Computed values

PBE run on PtPdGeSi (space group Pmn2₁), neutral Pd-site vacancy (VPd), 32-atom cell, from the pure elements (remark: doubtful: it includes the strain energy of another functional's geometry) finished: E_form = 0.92 eV
PW91 run on RbAgHfTe₃ (space group P2₁/m), (010) surface plane, 12.5 Å film finished: EA = 3.72 eV
r²SCAN run on MgZnSi2P3N (space group P1) (remark: doubtful) finished: hole effective mass mh* harmonically averaged over directions = 0.651 m_e
r²SCAN run on Ga₂NP (space group P3m1), neutral P-site vacancy (VP) (site 1 of 2), 32-atom cell (remark: doubtful) finished: cell spin magnetic moment = 0.389 μB, maximum local spin moment = 0.046 μB
MACE-MPA-0 (machine-learned potential) run on Y₂Re₄Si₂BC (space group C2/m) finished: formation energy per atom = -0.50 eV/atom
HSE06@PBE run on CaCl₂ (space group R-3m), sheet, 2 layers finished: calculated band gap = 7.24 eV; vs experiment: bulk CaCl2 (Pnnm): band gap = 10.5 eV (single crystal, XPS and quantum yield)
PBE run on Li₂CuW₂O₈ (space group P-1) finished: lattice parameter a = 5.095 Å, b-axis lattice constant = 5.471 Å, lattice parameter c = 5.981 Å, calculated density = 6.495 g cm⁻³, average nearest-neighbor distance = 1.879 Å, average bond length from W to its 5 closest atoms = 1.899 Å; vs experiment: a = 4.962, b = 5.492, c = 5.884 Å (powder XRD, on the paper's own axes)
PBE run on ZnHgSSe (space group P3m1), (11-20) surface plane, 6.2 Å film finished: EA = 4.27 eV
WC run on Pt₂Si (space group Pnma) finished: volume per atom = 14.6 Å³ per atom; vs experiment: Pt2Si (I4/mmm): volume = 15.49 Å³/atom (diffraction)
PET-OMat-S+D3(BJ) (machine-learned potential) run on Cu₃TeS₃Cl (space group R3m) finished: formation energy per atom = -0.30 eV/atom
MEAM (force field) run on Fe₂Mn (space group P-3m1), (0001) surface plane, 6.0 Å film (remark: not the ground state) finished: surface energy = 2.05 J/m²
PBEsol run on Zr₃GeO₈ (space group P2/m) finished: hole effective mass mh* harmonically averaged over directions = 1.918 m_e
r²SCAN run on MoN (space group P6₃/mmc), (10-10) surface plane, 7.4 Å film finished: work function Φ = 4.76 eV; vs experiment: MoN (phase not stated): work function = 5.33 eV (capacitor top electrode material)
r2SCAN+rVV10 run on alpha-MoTe₂ finished: lattice parameter a = 3.546 Å, lattice parameter c = 14.21 Å, calculated density = 7.537 g cm⁻³, average nearest-neighbor distance = 2.724 Å, mean spacing of neighbouring layers = 7.103 Å; vs experiment: a = 3.518, c = 13.974 Å (2H, literature diffraction data), density = 7.7 g/cm³
revPBE run on YTiGe (space group P4/nmm), (100) surface, 6.0 Å film finished: work function Φ = 2.90 eV
PBE run on Sn₅SiGe₆ (space group P31m) finished: lattice parameter a = 7.462 Å, lattice parameter c = 7.075 Å